{"compound": "SrLaMnN4", "space_group": "P2_1/m, No. 11", "method": "DFT-r2SCAN", "volume per atom [Å^3/atom]": 15.7}
{"compound": "MgFeF6", "space_group": "P-1, No. 2", "method": "r2SCAN+U", "volume per atom [Å^3/atom]": 12.0}
{"compound": "W3Ni3SiP2", "space_group": "P-62m, No. 189", "method": "DFT-r2SCAN", "volume per atom [Å^3/atom]": 12.3}
{"compound": "LuSF", "space_group": "P-3m1, No. 164", "method": "DFT-PBE", "volume per atom [Å^3/atom]": 18.8, "lab value": "LuSF (R-3m): volume = 18.72 Å³/atom (diffraction)"}